At the PET-OMat-S (machine-learned potential) level, Al2TaNbO8 in Imm2 shows a G_Hill of 87.05 GPa, a Young's modulus (Voigt–Reuss–Hill average) of 228.8 GPa, a Voigt-Reuss-Hill Poisson ratio ν_VRH of 0.315, a longitudinal sound speed in the polycrystalline material of 7.371 km s⁻¹, an aggregate shear-wave velocity VS of 3.834 km s⁻¹ and a Debye temperature ΘD from the average sound velocity of 580.6 K.

At the SevenNet-l3i5 (machine-learned potential) level, Mn2Ir4HgGe in No. 166 shows a G_Hill of 32.11 GPa, a Young's modulus (Voigt–Reuss–Hill average) of 89.72 GPa, a single-crystal elastic constant C11 of 306.8 GPa, a single-crystal elastic constant C12 of 187.3 GPa, a single-crystal elastic constant C13 of 76.02 GPa and a single-crystal elastic constant C33 of 155.0 GPa.

According to MACE-MPA-0 (machine-learned potential), Pt2Co2SiGe3 in No. 6 has a G_Hill of 65.13 GPa and a Young's modulus (Voigt–Reuss–Hill average) of 171.5 GPa.

According to DFT-PBE, GaInSb2 in No. 156 (remark: doubtful) has a G_Hill of 22.81 GPa, a Young's modulus (Voigt–Reuss–Hill average) of 57.48 GPa, a single-crystal elastic constant C11 of 72.38 GPa, a single-crystal elastic constant C12 of 26.06 GPa, a single-crystal elastic constant C13 of 18.92 GPa and a single-crystal elastic constant C33 of 86.83 GPa.

According to MACE-MPA-0+D3(BJ) (machine-learned potential), GaAlSb2 in Pmn21 has a G_Hill of 25.97 GPa, a Young's modulus (Voigt–Reuss–Hill average) of 67.81 GPa, a Voigt-Reuss-Hill Poisson ratio ν_VRH of 0.306, an empirical-model Hv of 3.921 GPa, a longitudinal sound speed in the polycrystalline material of 4.350 km s⁻¹ and an aggregate shear-wave velocity VS of 2.301 km s⁻¹. In experiments on Al0.5Ga0.5Sb (alloy, F-43m), the Knoop hardness is 335 kgf/mm² (polycrystal).

At the PET-OMat-S (machine-learned potential) level, Hg5SeTe4 in Imm2 shows a G_Hill of 13.80 GPa, a Young's modulus (Voigt–Reuss–Hill average) of 36.26 GPa, a Voigt-Reuss-Hill Poisson ratio ν_VRH of 0.314, a longitudinal sound speed in the polycrystalline material of 2.618 km s⁻¹, an aggregate shear-wave velocity VS of 1.365 km s⁻¹ and a Debye temperature ΘD from the average sound velocity of 138.1 K.

According to DFT-PBEsol, CsHgSb in No. 194 (remark: doubtful) has a G_Hill of 13.84 GPa, a Young's modulus (Voigt–Reuss–Hill average) of 34.72 GPa, a single-crystal elastic constant C11 of 62.92 GPa, a single-crystal elastic constant C12 of 26.93 GPa, a single-crystal elastic constant C13 of 8.19 GPa and a single-crystal elastic constant C33 of 26.70 GPa.

According to EAM (force field), ZrTa in No. 221 has a G_Hill of 54.01 GPa, a Young's modulus (Voigt–Reuss–Hill average) of 144.5 GPa, a relative energy vs. the P-3m1 polymorph of -104.1 meV per atom and a Voigt-Reuss-Hill Poisson ratio ν_VRH of 0.338.

At the rVV10 level, cubic perovskite PbSnO3 in Pm-3m (at 5 GPa) shows a G_Hill of 88.87 GPa, a Young's modulus (Voigt–Reuss–Hill average) of 227.8 GPa, a single-crystal elastic constant C11 of 310.6 GPa, a single-crystal elastic constant C12 of 105.1 GPa and a single-crystal elastic constant C44 of 80.65 GPa.

At the WC level, Cu2S in Cmcm (remark: doubtful: it relaxed to a cell whose proportions differ from the given one's by over 8%) shows a G_Hill of 23.23 GPa, a Young's modulus (Voigt–Reuss–Hill average) of 61.80 GPa, a Voigt-Reuss-Hill Poisson ratio ν_VRH of 0.330, a longitudinal sound speed in the polycrystalline material of 3.991 km s⁻¹ and an aggregate shear-wave velocity VS of 2.009 km s⁻¹.

At the PET-MAD-S 1.6 (machine-learned potential) level, Au2SnSe3 in No. 44 shows a G_Hill of 10.19 GPa and a Young's modulus (Voigt–Reuss–Hill average) of 28.14 GPa.

At the EAM (force field) level, Co in Fm-3m shows a G_Hill of 59.92 GPa, a Young's modulus (Voigt–Reuss–Hill average) of 161.4 GPa, a single-crystal elastic constant C11 of 213.5 GPa, a single-crystal elastic constant C12 of 157.5 GPa, a single-crystal elastic constant C44 of 99.08 GPa and a Voigt-Reuss-Hill Poisson ratio ν_VRH of 0.347. In experiments on Co (Fm-3m), the Young's modulus is 199.7 GPa (β (fcc), 298 K), the C11 is 225 GPa (298 K), the C12 is 160 GPa (298 K), the C44 is 92 GPa (298 K) and the Poisson's ratio is 0.337 (β (fcc), 298 K). In experiments on Co (P63/mmc), the shear modulus is 76.532 GPa.

At the MACE-MPA-0 (machine-learned potential) level, Cs2Cd3N2Se in P6/mmm shows a G_Hill of 4.76 GPa, a Young's modulus (Voigt–Reuss–Hill average) of 13.51 GPa, a single-crystal elastic constant C11 of 60.53 GPa, a single-crystal elastic constant C12 of 54.82 GPa, a single-crystal elastic constant C13 of 7.65 GPa and a single-crystal elastic constant C33 of 29.68 GPa.

According to PET-OMat-S (machine-learned potential), Hg2Cd5S6Te in No. 160 has a G_Hill of 15.94 GPa, a Young's modulus (Voigt–Reuss–Hill average) of 43.03 GPa, a single-crystal elastic constant C11 of 72.31 GPa, a single-crystal elastic constant C12 of 35.86 GPa, a single-crystal elastic constant C13 of 32.88 GPa and a single-crystal elastic constant C33 of 81.64 GPa.

At the PET-OMat-S (machine-learned potential) level, PdAu4Cu3Sn4 in No. 12 shows a G_Hill of 23.75 GPa, a Young's modulus (Voigt–Reuss–Hill average) of 65.57 GPa, a Voigt-Reuss-Hill Poisson ratio ν_VRH of 0.381, a longitudinal sound speed in the polycrystalline material of 3.286 km s⁻¹, an aggregate shear-wave velocity VS of 1.442 km s⁻¹ and a Debye temperature ΘD from the average sound velocity of 182.0 K.

At the Stillinger-Weber (force field) level, Zn4S2SeTe in P3m1 shows a G_Hill of 37.16 GPa, a Young's modulus (Voigt–Reuss–Hill average) of 98.61 GPa, a single-crystal elastic constant C11 of 165.0 GPa, a single-crystal elastic constant C12 of 82.11 GPa, a single-crystal elastic constant C13 of 60.38 GPa and a single-crystal elastic constant C33 of 131.1 GPa.

According to DFT-r2SCAN, SiGe in P3m1 has a G_Hill of 63.04 GPa, a Young's modulus (Voigt–Reuss–Hill average) of 152.1 GPa, a single-crystal elastic constant C11 of 178.4 GPa, a single-crystal elastic constant C12 of 46.05 GPa and a single-crystal elastic constant C13 of 34.83 GPa.

At the PET-OMAD-S (machine-learned potential) level, InGaPSb in P3m1 shows a G_Hill of 26.74 GPa, a Young's modulus (Voigt–Reuss–Hill average) of 69.08 GPa, a single-crystal elastic constant C11 of 93.10 GPa, a single-crystal elastic constant C12 of 41.39 GPa, a single-crystal elastic constant C13 of 29.14 GPa and a single-crystal elastic constant C33 of 112.3 GPa.

According to r2SCAN+rVV10, α-SnS in Pnma has a G_Hill of 21.34 GPa, a Young's modulus (Voigt–Reuss–Hill average) of 52.40 GPa, a Voigt-Reuss-Hill Poisson ratio ν_VRH of 0.228, a longitudinal sound speed in the polycrystalline material of 3.452 km s⁻¹ and an aggregate shear-wave velocity VS of 2.051 km s⁻¹. In the lab, SnS (Pnma) shows a shear modulus of 23.1 GPa (at room temperature, from the speeds of sound, on a sintered polycrystal), a Young's modulus of 39.6 GPa (ultrasonic pulse echo), a Poisson's ratio of 0.37 (ultrasonic pulse echo), a longitudinal speed of sound of 3715 m/s (ultrasonic pulse echo) and a transverse speed of sound of 1701 m/s, or 1.701 km/s (ultrasonic pulse echo).

At the SevenNet-l3i5+D3(BJ) (machine-learned potential) level, NaLiTaNbO6 in R3 shows a G_Hill of 53.53 GPa, a Young's modulus (Voigt–Reuss–Hill average) of 137.8 GPa, a single-crystal elastic constant C11 of 190.5 GPa, a single-crystal elastic constant C12 of 62.23 GPa, a single-crystal elastic constant C13 of 66.99 GPa and a single-crystal elastic constant C33 of 195.2 GPa.

At the PET-MAD-S 1.6 (machine-learned potential) level, InGaAlP3 in P3m1 shows a G_Hill of 41.03 GPa, a Young's modulus (Voigt–Reuss–Hill average) of 104.1 GPa, a single-crystal elastic constant C11 of 132.6 GPa, a single-crystal elastic constant C12 of 52.10 GPa, a single-crystal elastic constant C13 of 35.07 GPa and a single-crystal elastic constant C33 of 165.3 GPa.

According to DFT-PBEsol, Pb3SSe2 in No. 164 has a G_Hill of 31.09 GPa, a Young's modulus (Voigt–Reuss–Hill average) of 78.68 GPa, a single-crystal elastic constant C11 of 95.40 GPa, a single-crystal elastic constant C12 of 28.78 GPa and a single-crystal elastic constant C13 of 43.56 GPa.

At the MACE-MPA-0 (machine-learned potential) level, Pd3Ir3GeSi2 in P-6 shows a G_Hill of 68.15 GPa, a Young's modulus (Voigt–Reuss–Hill average) of 184.9 GPa, a single-crystal elastic constant C11 of 319.8 GPa, a single-crystal elastic constant C12 of 185.2 GPa, a single-crystal elastic constant C13 of 179.3 GPa and a single-crystal elastic constant C33 of 239.8 GPa.

According to PET-OMat-S (machine-learned potential), Cd2SnS3 in No. 164 has a G_Hill of 26.34 GPa, a Young's modulus (Voigt–Reuss–Hill average) of 69.32 GPa, a single-crystal elastic constant C11 of 97.73 GPa, a single-crystal elastic constant C12 of 44.41 GPa, a single-crystal elastic constant C13 of 46.64 GPa and a single-crystal elastic constant C33 of 93.49 GPa.